crystal & symmetry & case & measured & method & remark & volume [Å³ per atom] \\
\hline
YFeCd5 & P4/mmm & - & - & GGA-PBEsol & not the ground state & 21 \\
dry ice (carbon dioxide) & - & at a pressure of 3 GPa & CO2 (Pa-3) at ambient pressure: volume = 14.82 Å³/atom (150 K, diffraction) & rVV10 & - & 12 \\
MnPtCo3Ni3 & Amm2 & +1.5% biaxial strain in the (010) plane & - & GGA-PBEsol & - & 11 \\
TiV2TaSi4 & Pmm2 & - & - & GGA-PBEsol & - & 14 \\
MgGeP2 & I-42d & - & - & r²SCAN & - & 22 \\
Mg3Cd3S4Se2 & P3m1 & - & - & GGA-PBEsol & - & 25 \\
C4H9Cl2F3O3PSSb & P21/c & - & volume = 13.84 Å³/atom (193 K, diffraction) & r²SCAN+D3(BJ) & - & 13 \\
BaOsF6 & R-3m & at a pressure of 5 GPa & - & r²SCAN+D3(BJ)-ATM & - & 14 \\
InGaAsSb & P4/mmm & at a pressure of 1.5 GPa & - & BEEF-vdW & - & 24 \\
CsNaMgCdBi2 & Pmm2 & - & - & r²SCAN & - & 37 \\
Mg4La2AuAg & Amm2 & Amm2 order with 44% unlike pairs & - & r²SCAN & - & 25 \\
V3Pd2Pt & P4/mmm & - & - & mBEEF & doubtful: the pseudopotential, basis or grid may have caused an error & 14 \\
PdPt3Ge8 & Pm-3m & - & - & r²SCAN & - & 18 \\
CoPtNi2Si4 & Pm & +2% strain applied along the [100] axis & - & r²SCAN & - & 13 \\
GdCuSi & P4/nmm & - & - & r²SCAN & - & 19 \\
La4Ni3PtO10 & P-1 & - & - & GGA-PBEsol & doubtful & 13 \\
α-molybdenum monoboride & - & +3% strain applied along the [001] axis & unstrained MoB (I41/amd): volume = 10.23 Å³/atom (diffraction) & r²SCAN & - & 10 \\
Hf3SSe3Te2 & Cm & -0.75% strain applied along the [010] axis & - & rev-vdW-DF2 & - & 26 \\
C6F4I2 & P21/c & - & volume = 17.39 Å³/atom (180 K, diffraction) & PET-MAD-S 1.6+D3(BJ) (machine-learned potential) & - & 18 \\
K3LuH2F4 & C2/m & - & - & PET-MAD-S 1.6 (machine-learned potential) & - & 19 \\
CrWPt6 & P-6m2 & - & - & r²SCAN & - & 15 \\
TaTi3Si4C8 & R3m & at a pressure of 4 GPa & - & HSE & - & 12 \\
Ru3CoNiAl5 & P4mm & - & - & GGA-PBEsol & - & 13 \\
La2O2Te (lanthanum oxytelluride) & I4/mmm & - & volume = 22.26 Å³/atom (diffraction) & GGA-PBEsol & - & 22 \\
BiMoN3 & Ama2 & +2% strain applied along the [100] axis & - & GGA-PBEsol & - & 15 \\
Cs3Tl2GaO6 & C2/m & (010) biaxial strain, ε = +0.75% & - & HSE & - & 17 \\
Mn5Fe4Rh & P4/mmm & - & - & GGA-PBEsol & - & 11 \\
BaGe3Te4 & Pm & (100) biaxial strain, ε = +1.5% & - & PET-OMat-S (machine-learned potential) & - & 33 \\
FeCoPd6 & P4/mmm & at a pressure of 10 GPa & - & MACE-MPA-0 (machine-learned potential) & - & 14 \\
ε-indium monoselenide & - & - & - & r²SCAN+D3(BJ) & - & 30 \\
A15 Nb3Ir & - & +1% strain applied along the [111] axis & unstrained Nb3Ir (Pm-3n): volume = 16.92 Å³/atom (diffraction) & GGA-PBEsol & - & 17 \\
Ba3Sr2PbO6 & C2 & - & - & r²SCAN & - & 19 \\